Calculated properties

Ga_Si (site 1 of 2) in keatite (silicon(IV) oxide) (substitution level 1/12) was studied in HSE06 hybrid DFT, where its calculated maximum gap around the Fermi energy equals 6.480 eV, its net magnetic moment of the simulation cell (spin only) equals 1 μ_B and its largest on-site spin moment equals 0.157 μ_B. As measured, undoped SiO2 (phase not stated) has a band gap of 9.0 eV (indirect).
Within r2SCAN meta-GGA, bismuth orthoniobate [C2/c] is found to have a calculated maximum gap around the Fermi energy of 2.926 eV and a calculated electronic gap between occupied and empty levels of 2.926 eV. Experimentally, BiNbO4 (phase not stated) has a band gap of 2.6 eV.
Within r2SCAN meta-GGA, Pb_Bi in Cs2InBiI6 [R-3] (substitution level 1/4) is found to have a calculated maximum gap around the Fermi energy of 0.630 eV and a calculated electronic gap between occupied and empty levels of 0.000 eV.
Cu_i^{0} in Ge5Si [C2] (calculated in a cell of 48 atoms) was studied in DFT (PBEsol), where its calculated maximum gap around the Fermi energy equals 0.424 eV and its calculated electronic gap between occupied and empty levels equals 0.000 eV.
Zr_Se in strontium selenite [Pnma] (substitution level 1/8) was studied in r2SCAN meta-GGA, where its calculated maximum gap around the Fermi energy equals 4.126 eV and its calculated electronic gap between occupied and empty levels equals 4.126 eV.
Within r2SCAN+D3(BJ), Nb substituting for Mo (site 1 of 2) in WMoS4 [Cm] (1 in 6) (remark: doubtful) is found to have a calculated maximum gap around the Fermi energy of 0.373 eV. In the lab, undoped WMoS4 (alloy, P63/mmc) shows a band gap of 1.4 eV (photoluminescence at ambient conditions).
Li2CrF6 [P42/mnm] was studied in HSE06 hybrid DFT (remark: doubtful), where its calculated maximum gap around the Fermi energy equals 3.030 eV.
Ba2BiNbO6 [C2/c] was studied in HISS, where its calculated maximum gap around the Fermi energy equals 3.793 eV and its calculated electronic gap between occupied and empty levels equals 3.793 eV. As measured, Ba2BiNbO6 (double perovskite, R-3) has a band gap of 2.8 eV (film, 300 K, UV-vis-NIR absorption).
Mo substituting for Tc in LiCa2TcH6 [Fm-3m] (1 in 4) was studied in TASK, where its calculated maximum gap around the Fermi energy equals 2.034 eV and its calculated electronic gap between occupied and empty levels equals 0.000 eV.
Within MS2, HfGeSi2O8 [Immm] is found to have a calculated maximum gap around the Fermi energy of 3.016 eV and a calculated electronic gap between occupied and empty levels of 3.016 eV.
A neutral H interstitial in SrMnTeO6 [P312] (27-atom cell) was studied in r2SCAN meta-GGA, where its calculated maximum gap around the Fermi energy equals 1.794 eV and its calculated electronic gap between occupied and empty levels equals 0.420 eV.
Within HSE06 hybrid DFT, V_N^{0} in MnN2Cl2 [C2/m] (calculated in a cell of 35 atoms) (remark: not the ground state) is found to have a calculated maximum gap around the Fermi energy of 4.587 eV, a calculated electronic gap between occupied and empty levels of 4.587 eV, a net magnetic moment of the simulation cell (spin only) of 38 μ_B and a largest on-site spin moment of 4.618 μ_B.
As_Se (site 1 of 3) in ordered WS0.5Se1.5 [Pmm2] (substitution level 1/12) was studied in HSE06+D3(BJ) (remark: doubtful), where its calculated maximum gap around the Fermi energy equals 0.834 eV, its net magnetic moment of the simulation cell (spin only) equals 0.500 μ_B and its largest on-site spin moment equals 0.085 μ_B.
Within B1WC, Ba_Sr in SrSnS2 [Cm] (25% Ba-doped) is found to have a calculated maximum gap around the Fermi energy of 1.206 eV and a calculated electronic gap between occupied and empty levels of 1.206 eV.
V_S^{0} (site 2 of 3) in In2Ga2S3Se [R3m] (calculated in a cell of 32 atoms) was studied in r2SCANh, where its calculated maximum gap around the Fermi energy equals 1.129 eV and its calculated electronic gap between occupied and empty levels equals 1.129 eV.
Within DFT (PBEsol), Ge_O (site 2 of 4) in calcium monoaluminate [P21/m] (substitution level 1/32) (remark: doubtful) is found to have a calculated maximum gap around the Fermi energy of 1.482 eV.